- Al3As2Sb [P3m1]: rSCAN E<sub>f</sub> -0.48 eV per atom
- MoWTe4 [P-6m2]: rVV10 lowest zone-center optical phonon frequency (negative if imaginary) 21.97 1/cm
- BaPbH<sub>6</sub> [R-3m], pressurized to 4 GPa: PBEsol ΔV/V -9.169 %
- tetragonal tungsten disilicide: LDA DOS near E<sub>F</sub> (about ±0.2 eV) 0.086 states/eV per atom
- NbAlCoNi [Pmmm], in the NbRuCoNi lattice: PBE DOS near E<sub>F</sub> (about ±0.2 eV) 1.071 states/eV per atom, ⟨v<sub>F</sub>⟩ 2.502 10⁵ m/s, largest atomic spin magnetic moment 0.000 μ_B
- InGa<sub>4</sub>AlAs<sub>6</sub> [P3m1], uniaxial [0001] strain of -1.5%: HSE06@PBE calculated band gap 0.98 eV
- half-Heusler TaFeSb: HSE06 calculated direct gap E<sub>g</sub>,dir 2.355 eV
- Ag3SBr [R32]: LDA lowest zone-center optical phonon frequency (negative if imaginary) -58.24 1/cm
- WMoIrAg [Pmm2]: LDA lattice parameter a 2.738 Å, cell length b 4.445 Å, lattice parameter c 4.890 Å, D<sub>calc</sub> 16.18 g cm⁻³, average nearest-neighbor distance 2.736 Å, smallest first-neighbour distance of molybdenum 2.734 Å
- Fe<sub>7</sub>W [Im-3m], +1.5% shear, axes [110] and [001]: PW91 calculated band gap 0.00 eV
- monoclinic HfO2 [P21/c]: MACE-MPA-0 (machine-learned potential) incompressibility 206 GPa [measured: bulk modulus = 195 GPa (X-ray diffraction under pressure)]
- BaMn<sub>2</sub>SnO<sub>6</sub> [P4/mmm]: PET-OMat-S (machine-learned potential) V/N 12.1 Å³ per atom
- InAl<sub>2</sub>BP<sub>4</sub> [P3m1], +1.5% strain along the [0001] axis, no transverse cell relaxation: r²SCAN lowest zone-center optical phonon frequency (negative if imaginary) 59.65 1/cm
- MgGeN2 [P3m1], +3% biaxial strain in the (0001) plane: RPBE energy relative to the unstrained structure 17.62 meV per atom, average in-plane normal stress (+ tensile, − compressive) 6.807 GPa
- ordered Cd<sub>0.25</sub>Hg<sub>0.75</sub>Br<sub>2</sub> [P-42m]: PET-OMat-S+D3(BJ) (machine-learned potential) V/N 33.2 Å³ per atom
- IrCoGeSi [P2<sub>1</sub>], ε<sub>biax</sub> = -3% in the (001) plane: PBE V/N 13.0 Å³ per atom
- ordered In<sub>0.5</sub>Al<sub>0.5</sub>P [P-4m2], ε<sub>biax</sub> = -0.8% in the (001) plane: PW91 V/N 23.6 Å³ per atom
- ordered ZnTe<sub>0.75</sub>S<sub>0.25</sub> [P-43m], ε<sub>biax</sub> = -0.8% in the (001) plane: PBEsol D<sub>calc</sub> 5.526 g cm⁻³, average nearest-neighbor distance 2.465 Å, smallest first-neighbour distance of tellurium 2.605 Å, maximum distance from Te to its first-shell neighbors 2.607 Å, strain perpendicular to the (001) plane 0.893 %
- Sn<sub>2</sub>GePb [Pm]: PET-OMAD-S (machine-learned potential) incompressibility 40 GPa
- ordered AlP<sub>0.5</sub>As<sub>0.5</sub> [R3m]: r2SCAN+D4 (remark: without LO-TO splitting) highest optical phonon frequency at Γ 427 1/cm
- rubidium molybdate [Fd-3m]: PET-OMAD-S (machine-learned potential) arithmetic mean of the Voigt and Reuss shear moduli 18.66 GPa, isotropic Young's modulus in the Voigt–Reuss–Hill (VRH) scheme 47.51 GPa, c<sub>11</sub> 71.04 GPa, c<sub>12</sub> 16.82 GPa, c<sub>44</sub> 14.47 GPa, isotropic Poisson ratio (VRH) 0.273
- bcc Fe [Im-3m]: PBE DOS near E<sub>F</sub> (about ±0.2 eV) 0.970 states/eV per atom, ⟨v<sub>F</sub>⟩ 3.972 10⁵ m/s, DOS spin polarization near E<sub>F</sub> 46.40 %, arithmetic mean of the Voigt and Reuss shear moduli 84.68 GPa, isotropic Young's modulus in the Voigt–Reuss–Hill (VRH) scheme 221.1 GPa, c<sub>11</sub> 278.1 GPa [measured: shear modulus = 82 GPa (α, 293 K), Young's modulus = 200 GPa (bcc, 298 K), C11 = 237 GPa (α, bcc, single crystal, 298 K)]
- ordered HgS<sub>0.2</sub>Te<sub>0.8</sub> [R3m]: PET-MAD-S 1.6 (machine-learned potential) E<sub>f</sub> -0.19 eV per atom
- SnGeSb<sub>2</sub>Te<sub>5</sub> [Cm], ε<sub>biax</sub> = +1% in the (010) plane: LDA energy relative to the unstrained structure 1.624 meV per atom, average in-plane normal stress (+ tensile, − compressive) 0.821 GPa
- Ca<sub>3</sub>HfTiO<sub>7</sub> [I4mm]: mBJ hole conductivity effective mass (directional harmonic mean) 1.633 m_e
- aluminum monosulfide [P6<sub>3</sub>mc]: PBE+D3(BJ) (remark: without LO-TO splitting) highest optical phonon frequency at Γ 501 1/cm
- ZrSn<sub>3</sub>S<sub>8</sub>, atomically thin sheet: r²SCAN hole conductivity effective mass (directional harmonic mean) 0.393 m_e
- Al<sub>2</sub>InGaTeSe<sub>3</sub>, atomically thin sheet, biaxial strain ε<sub>∥</sub> = -1%: PBE0@PBE calculated direct gap E<sub>g</sub>,dir 3.229 eV
- WMo<sub>3</sub>S<sub>5</sub>Se<sub>3</sub> [Pm], uniaxial [010] strain of +3%: PBE+D3(BJ) lattice parameter a 5.496 Å, cell length b 3.294 Å, lattice parameter c 12.36 Å, D<sub>calc</sub> 6.450 g cm⁻³, average nearest-neighbor distance 2.426 Å, smallest first-neighbour distance of sulfur 2.386 Å
- Ni<sub>3</sub>Co<sub>3</sub>Sn<sub>2</sub> [Pmm2]: PBEsol D<sub>calc</sub> 9.867 g cm⁻³, average nearest-neighbor distance 2.511 Å, lattice parameter a 4.194 Å, cell length b 5.250 Å, lattice parameter c 4.512 Å, average distance from the Co site to its 12 nearest neighbors 2.596 Å
- Zn3InAlO6 [R3m], -1% biaxial strain in the (0001) plane: HSEsol calculated band gap 2.97 eV
- BiVAl2O6 [R3]: PET-OMat-S (machine-learned potential) (remark: without LO-TO splitting) highest optical phonon frequency at Γ 681 1/cm